When MoTe2 (P63/mmc) is measured, the volume is 24.96 Å³/atom (diffraction). With rev-vdW-DF2, we obtain for 3R-MoTe₂ (space group No. 160) a mean atomic volume of 25.7 A^3/atom.

Calculations on ZrTiSi4 (space group C2/m) with GGA-PBEsol yield a mean atomic volume of 15.2 A^3/atom.

Calculations on NbS₂ (space group No. 136) with PET-OMAD-S (machine-learned potential) yield a mean atomic volume of 19.6 A^3/atom.

With GGA-PBE, we obtain for PtPdSi₂ (space group No. 26) a mean atomic volume of 15.2 A^3/atom.

Measurements on ZnAl2S4 (Fd-3m) find a volume of 17.88 Å³/atom (diffraction). Calculations on ZnAl2S4 (space group Fd-3m) with GGA-PBEsol yield a mean atomic volume of 17.7 A^3/atom.

With rigid-ion Morse (force field), we obtain for SnSi₃O₈ (space group No. 3) (remark: doubtful: it relaxed to a cell whose proportions differ from the given one's by over 8%) a mean atomic volume of 9.6 A^3/atom.

Calculations on SrNi₂Ge₂ (space group No. 139) with PET-OMat-S (machine-learned potential) yield a mean atomic volume of 18.1 A^3/atom.

In the lab, Ge (Fd-3m) shows a volume of 22.63 Å³/atom (298 K, diffraction). With GGA-PBEsol, we obtain for R8 Ge a mean atomic volume of 20.6 A^3/atom.

With PET-MAD-S 1.6 (machine-learned potential), we obtain for Ga4As3P (space group P-43m) a mean atomic volume of 22.2 A^3/atom.

With GGA-PBE, we obtain for Ag₄Pb₂HfSnSe₈ (space group No. 5) a mean atomic volume of 31.1 A^3/atom.

Experimentally, CsAuO (I4/mmm) has a volume of 26.54 Å³/atom (diffraction). Calculations on CsAuO (space group Cmcm) with r²SCAN yield a mean atomic volume of 30.8 A^3/atom.

Calculations on TaMoSe₄ (space group No. 8) with PBE+D3(BJ) yield a mean atomic volume of 20.2 A^3/atom.

Calculations on BeZnO₂ (space group No. 122) with GGA-PBEsol yield a mean atomic volume of 9.0 A^3/atom.

With MACE-MPA-0 (machine-learned potential), we obtain for IrIn₂ (space group No. 70) a mean atomic volume of 20.5 A^3/atom.

With GGA-PBE, we obtain for YInAl₄N₆ (space group No. 8) a mean atomic volume of 12.4 A^3/atom.

Calculations on Na4MgTe2Cl2 (space group I4/mmm) with PET-OMat-S+D3(BJ) (machine-learned potential) yield a mean atomic volume of 24.7 A^3/atom.

With GGA-PBEsol, we obtain for In₂GaAs₃ (space group No. 119) a mean atomic volume of 26.3 A^3/atom.

With GGA-PBE, we obtain for ZnCd₂Mn₃Te₆ (space group No. 149) (remark: not the ground state) a mean atomic volume of 26.1 A^3/atom.

Calculations on SnSi2 (space group I-4m2) with PET-OMat-S (machine-learned potential) yield a mean atomic volume of 25.1 A^3/atom.

As measured, SiO2 (P3221) has a volume of 12.55 Å³/atom (diffraction). Calculations on SiO₂ (space group No. 33) with GGA-PBE yield a mean atomic volume of 15.4 A^3/atom.

With GGA-PBEsol, we obtain for SnGe₅N₈ (space group No. 6) a mean atomic volume of 13.0 A^3/atom.

Measurements on NbRu2Al (Fm-3m) find a volume of 14.43 Å³/atom (diffraction). Calculations on NbRu₂Al (space group No. 123) with LDA yield a mean atomic volume of 14.0 A^3/atom.

With r²SCAN+rVV10, we obtain for Ta₂BP (space group No. 166) a mean atomic volume of 14.0 A^3/atom.

Calculations on Rb₂LiInCl₆ (space group No. 225) with MACE-MPA-0 (machine-learned potential) yield a mean atomic volume of 27.7 A^3/atom.

With PET-OMAD-S (machine-learned potential), we obtain for In4GaP5 (space group Imm2) a mean atomic volume of 24.3 A^3/atom.

With PET-OMat-S (machine-learned potential), we obtain for PtGa (space group No. 5) a mean atomic volume of 17.5 A^3/atom.

Calculations on WMo (space group Cmmm) with SevenNet-0 (machine-learned potential) yield a mean atomic volume of 16.1 A^3/atom.

Measurements on Cs2PO3F (Pnma) find a volume of 20.65 Å³/atom (100 K, diffraction). Calculations on Cs₂PO₃F (space group No. 62) with SevenNet-0 (machine-learned potential) yield a mean atomic volume of 22.2 A^3/atom.

With GGA-PBE, we obtain for Nb₂SnS (space group No. 44) a mean atomic volume of 18.8 A^3/atom.

Calculations on Sc₂TiSiO₇ (space group No. 8) with MACE-MPA-0+D3(BJ) (machine-learned potential) yield a mean atomic volume of 12.4 A^3/atom.

With GGA-PBEsol, we obtain for CoPdNi (space group No. 156) a mean atomic volume of 12.0 A^3/atom.

With PET-OMAD-S (machine-learned potential), we obtain for CuGaSeTe (space group No. 9) a mean atomic volume of 24.1 A^3/atom.